Simulation summary

Within DFT (LDA), chalcopyrite ZnSiAs2 is found to have a calculated band gap of 0.99 eV. When it is measured, the band gap is 1.74 eV (experimental pseudodirect gap quoted from Landolt-Börnstein).
AgBC4N4 in P-43m was studied in r²SCAN+D3(BJ), where its volume equals 18.7 Å³/atom.
B20 MnSi in P2_13 (+2.25% isotropic strain within the (001) plane) was studied in PBEsol+DMFT, where its largest lasting moment of a d shell in the paramagnet equals 0.898 μB, its largest instantaneous moment of a d shell equals 2.092 μB and its mass enhancement of the quasiparticles equals 2.121.
Within HSE06+D3(BJ), ordered ZrS1.5Te0.5 in P3m1 (same cell size and shape as Pt2S3Te) (remark: doubtful: it relaxed to a cell whose proportions differ from the given one's by over 8%) is found to have a density of states within about 0.2 eV of the Fermi level of 0.169 states/eV per atom.
Within r²SCAN+SOC, intermetallic RhAl in Cmme is found to have a density of states within about 0.2 eV of the Fermi level of 0.502 states/eV per atom.
Within hybrid DFT (HSE06), Be2MgSeS2 in Cc (+2.4% [001] uniaxial strain, lateral dimensions fixed) is found to have a mean distance to the nearest neighbour of 2.186 Å, a shortest distance from Mg to its first shell of neighbours of 2.426 Å and a longest distance from Mg to its first shell of neighbours of 2.540 Å.
Within DFT (r2SCAN), Y2ZnGa in Amm2 is found to have a volume of 23.6 Å³/atom.
Within hybrid DFT (HSE06), AuLaSO2 in P2_1 (-3.6% isotropic strain within the (001) plane) is found to have a calculated smallest direct gap of 2.612 eV, an energy relative to the unstrained cell of 16.52 meV/atom and a mean in-plane stress, positive in tension of -3.739 GPa.
Within hybrid DFT (HSE06), lanthanum iridium arsenide (LaIrAs) in I4_1md (+2% isotropic strain within the (100) plane) is found to have a volume of 22.1 Å³/atom.
Zn2PBr in I-42d was studied in DFT (r2SCAN), where its static dielectric constant equals 12.8.
ordered Ba0.5Ca0.5AuAs0.75P0.25 in Cm (3 GPa) was studied in DFT (r2SCAN), where its lattice constant a equals 18.24 Å, its lattice constant b equals 4.415 Å, its lattice constant c equals 7.651 Å, its density equals 8.303 g/cm³, its mean distance to the nearest neighbour equals 2.763 Å and its shortest distance from Ca to its first shell of neighbours equals 3.047 Å.
In5NP2As2 in R3m (1 GPa) was studied in DFT-PBEsol, where its volume equals 24.0 Å³/atom.
ordered Zn0.25Cd0.75Te0.75S0.25 in Cm was studied in DFT (r2SCAN), where its electron effective mass equals 0.11 m_e.
titanium vanadium carbide (TiV2C2) in C2/m was studied in DFT (r2SCAN), where its calculated band gap equals 0.00 eV.
Within r²SCAN+SOC, yttrium sulfide (Y2S) in P6_3mc is found to have a volume of 26.1 Å³/atom.
Within SevenNet-l3i5 (machine-learned potential), K5InO2S in P4/mmm is found to have a formation energy of -1.04 eV/atom.